trigonal Ti$_{6}$Sc$_{2}$N in P$\bar{3}$m1 was studied in PET-OMAD-S (machine-learned potential), where its shear modulus (Hill average) equals 37.31 GPa, its Young's modulus (Hill average) equals 98.38 GPa, its elastic constant C11 equals 129.0 GPa, its elastic constant C12 equals 77.16 GPa, its elastic constant C13 equals 57.82 GPa and its elastic constant C33 equals 169.7 GPa.

orthorhombic chromium disilicide in Fddd was studied in DFT-PBEsol, where its shear modulus (Hill average) equals 146.9 GPa, its Young's modulus (Hill average) equals 357.6 GPa, its Poisson's ratio (Hill average) equals 0.217, its longitudinal speed of sound in a polycrystal equals 8.866 km/s, its transverse speed of sound in a polycrystal equals 5.331 km/s and its elastic Debye temperature equals 775.9 K. As measured, CrSi2 (P6222) has a shear modulus of 147 GPa, a Young's modulus of 354.6 GPa (single crystal), a Poisson's ratio of 0.16 (single crystal) and a Debye temperature of 793 K (single crystal, from elastic constants, from the single-crystal elastic constants of Nakamura).

CoPt6Fe5 in Cmmm was studied in PET-OMat-S (machine-learned potential), where its shear modulus (Hill average) equals 85.90 GPa, its Young's modulus (Hill average) equals 224.5 GPa, its Poisson's ratio (Hill average) equals 0.307, its longitudinal speed of sound in a polycrystal equals 4.532 km/s, its transverse speed of sound in a polycrystal equals 2.393 km/s and its elastic Debye temperature equals 331.1 K.

monoclinic Bi4SeSTe4 in C2/m, #12 (C2/m order with 100% unlike pairs) was studied in GFN1-xTB (tight binding), where its shear modulus (Hill average) equals 22.20 GPa, its Young's modulus (Hill average) equals 58.94 GPa, its highest zone-centre vibration of the computed cell equals 242.5 cm⁻¹, its energy relative to the Pm order equals 4.670 meV/atom and its Poisson's ratio (Hill average) equals 0.328.